Simulation summary

| Crystal | Symmetry | System | Functional | Result | measured |
|---|---|---|---|---|---|
| Li2Ga3AlAs2Te4 | Cm | - | DFT-r2SCAN | magnetic moment 0.00 μB per atom | - |
| rhombohedral Li3BO | R-3m, no. 166 | (0001) face | DFT-r2SCAN | surface energy 0.17 J/m² | - |
| tetragonal ZnSiAs2 | P-4m2, no. 115 | temperature: 300 | Boltzmann equation in PET-MAD, on a structure that the potential relaxed and DFT didn't | mean lattice thermal conductivity at 300 K by the Boltzmann equation in a learned potential 30.96 W/(m K); lattice thermal conductivity in its best direction at 300 K by the Boltzmann equation in a learned potential 32.98 W/(m K); lattice thermal conductivity in its worst direction at 300 K by the Boltzmann equation in a learned potential 26.93 W/(m K); ratio of the best direction's lattice thermal conductivity to the worst's at 300 K by the Boltzmann equation in a learned potential 1.22; mean lattice thermal conductivity with one isotope of each element at 300 K by the Boltzmann equation in a learned potential 32.51 W/(m K); share of the lattice thermal conductivity that is tunnelling between modes at 300 K by the Boltzmann equation in a learned potential 0.14 % | ZnSiAs2 (I-42d): thermal conductivity = 14 W/(m K) (300 K) |
| rhombohedral La3YSn4O14 | R-3m, no. 166 | - | DFT-r2SCAN | bulk modulus 176 GPa | - |